Within HSE, a sheet of Zr2SnPtS8 is found to have an ionization energy of 7.0 eV.
Within r²SCAN, Ge2Si2Ti3Zr in Pm, no. 6 (under an applied pressure of 8 GPa) is found to have a longest center-to-vertex distance in the Si coordination polyhedron of 2.783 Å and a dilatation ΔV/V of -4.956 %.
Within EAM (force field), the Fe-Pt-Pd-Ni compound Fe2Pt2PdNi3 in Pmm2, no. 25 (-1.5% uniaxial deformation along [001]) is found to have a volume per atom of 12 A^3/atom.
MgSeTe4Zn4 in Imm2, no. 44 (-2.4% uniaxial deformation along [001]) was studied in GGA-PBE, where its longest center-to-vertex distance in the Mg coordination polyhedron equals 2.776 Å and its average transverse strain equals 0.897 %.
Within PBE+U, Gd2FeRh5B2 (gadolinium iron rhodium boride) in P4/mbm, no. 127 is found to have a net magnetic moment μ of 1.0 μB/atom.
Within PBE+D3(BJ), SrSnO3 (strontium tin oxide) in P6_3/mmc, no. 194 is found to have a volume per atom of 16 A^3/atom. In experiments on SrSnO3 (Pnma), the volume is 13.07 Å³/atom (diffraction).
TaNb3Sb4 (tantalum niobium antimonide) in Pmm2, no. 25 was studied in GGA-PBE (remark: doubtful: it includes the strain energy of another functional's geometry), where its E_f equals -0.1 eV per atom.
S4TeZn5 in I-4m2, no. 119 was studied in GGA-PBEsol, where its theoretical density equals 4.647 g/cm3, its mean nearest-neighbour distance equals 2.363 Å, its a-axis lattice constant equals 3.905 Å, its cell length c equals 27.32 Å and its mean bond length between the Zn site and its 4 nearest neighbours equals 2.386 Å.
Within HSE, anatase TiO2 in I41/amd is found to have a computed band gap Eg of 3.6 eV. Experiment gives it a band gap of 3.2 eV (anatase).
Within PBE0@PBE, an ultrathin sheet of BiGaSeTe2 (at the lattice parameters of BiSbSeTe2) is found to have a computed band gap Eg of 2.3 eV.
Sr2TiSnO6 (strontium titanium tin oxide) in I4/m, no. 87 was studied in MACE-MPA-0 (machine-learned potential), where its volume per atom equals 13 A^3/atom.
Within GGA-PBEsol, CaZn2As2 (calcium zinc arsenide) in P-3m1, no. 164 is found to have a theoretical density of 5.220 g/cm3, a mean nearest-neighbour distance of 2.598 Å, an a-axis lattice constant of 4.126 Å, a cell length c of 6.921 Å and a mean bond length between the As site and its 4 nearest neighbours of 2.524 Å. Experimentally, it has a density of 5.06 g/cm³ (CaAl2Si2 type, X-ray density, X-ray diffraction) and a = 4.162, c = 7.01 Å (diffraction).
LaGd3O6 (lanthanum gadolinium oxide) in Pm, no. 6 was studied in PBE+U, where its net magnetic moment μ equals 2.1 μB/atom.
MgHgSe2 in R3m (+2% biaxial strain in the (10-10) plane, other dimensions held) was studied in DFT-LDA, where its strain energy equals 7.324 meV per atom and its direction-averaged in-plane stress σip (positive for tension) equals 2.152 GPa.
In4PAs3 in Pmm2 (+2.4% biaxial strain in the (001) plane) was studied in GFN1-xTB (tight binding), where its strain energy equals 4.694 meV per atom and its direction-averaged in-plane stress σip (positive for tension) equals 1.139 GPa.
Ta3V7Si6 (tantalum vanadium silicide) in P-62m, no. 189 was studied in GGA-PBE, where its computed band gap Eg equals 0.0 eV.
CNZr2 in Fd-3m, no. 227 was studied in WC, where its N(E) within ~0.4 eV of EF equals 0.258 states/eV per atom.
LiCrO2 (lithium chromite) in C2/m, no. 12 was studied in RPBE, where its mh* (harmonic average over directions) equals 2.330 mₑ and its maximum local spin moment equals 2.526 Bohr magnetons. Measurements on LiCrO2 (R-3m) find an ordered moment of 2.68 μB (for Cr, neutron diffraction).
Within GGA-PBE, FeCoPt2 in F-43m is found to have a volume per atom of 14 A^3/atom.
Pb2NbWO6 (lead niobium tungsten oxide) in P4/mmm, no. 123 (under an applied pressure of 8 GPa) was studied in GGA-PBE, where its volume per atom equals 13 A^3/atom.
TiSn3S3Se5 in P3m1 (+1% biaxial strain in the (0001) plane, other dimensions held) was studied in r²SCAN (remark: doubtful), where its electron effective mass equals 0.43 mₑ.
Within GGA-PBEsol, RuPdNi2Si4 (ruthenium palladium nickel silicide) in Pm, no. 6 (+2.25% uniaxial deformation along [010]) is found to have a N(E) within ~0.2 eV of EF of 0.290 states/eV per atom, a strain energy of 2.515 meV per atom and a uniaxial stress (+ tensile, − compressive) of 2.367 GPa.
Within DFT-LDA, corundum-type In2O3 in R-3c is found to have a computed band gap Eg of 1.1 eV. Measurements on it find an optical gap of 3.7 eV (corundum (α)).
Within PBE+D3(BJ), V2WMoS8 (vanadium tungsten molybdenum sulfide) in P-6m2, no. 187 (+2% uniaxial deformation along [1-100]) is found to have an average transverse strain of -0.349 %.
Sc5AlN6 (scandium aluminum nitride) in C2/m, no. 12 was studied in vdW-DF (remark: doubtful: the gap is so narrow that the bands may be inverted), where its mh* (harmonic average over directions) equals 0.367 mₑ.
TaMo3S8 (tantalum molybdenum sulfide) in Imm2, no. 44 (-1% uniaxial deformation along [001]) was studied in vdW-DF, where its strain energy equals 1.065 meV per atom and its uniaxial stress (+ tensile, − compressive) equals -1.694 GPa.
Sn3PtSe8 (tin platinum selenide) in P-1, no. 2 (at the lattice parameters of Sn3PtS8) was studied in HSE, where its computed band gap Eg equals 0.5 eV.
Within GGA-PBEsol, WP (tungsten monophosphide) in Fm-3m, no. 225 (under an applied pressure of 2.5 GPa) is found to have a volume per atom of 15 A^3/atom. Experimentally, WP (Pnma) at ambient pressure has a volume of 14.39 Å³/atom (diffraction).
Within DFT-LDA, delafossite CoO2Pd in R-3m, no. 166 (+2% biaxial strain parallel to (0001)) (remark: doubtful) is found to have a N(E) within ~0.2 eV of EF of 0.184 states/eV per atom and a Fermi velocity averaged over the Fermi surface of 4.605 10⁵ m/s.
Within r²SCAN, the In-Ga-Bi compound InGaBi2 in P3m1, no. 156 is found to have a N(E) within ~0.2 eV of EF of 0.056 states/eV per atom.
MoZrN2 in P-6m2 was studied in DFT-LDA (remark: doubtful), where its Fermi velocity averaged over the Fermi surface equals 2.696 10⁵ m/s.
Within GGA-PBE, Ta3NbC4 (tantalum niobium carbide) in Pmm2, no. 25 is found to have a theoretical density of 12.22 g/cm3, a mean nearest-neighbour distance of 2.273 Å, an a-axis lattice constant of 3.053 Å, a b of 5.754 Å, a cell length c of 5.290 Å and a mean bond length between the C site and its 6 nearest neighbours of 2.275 Å.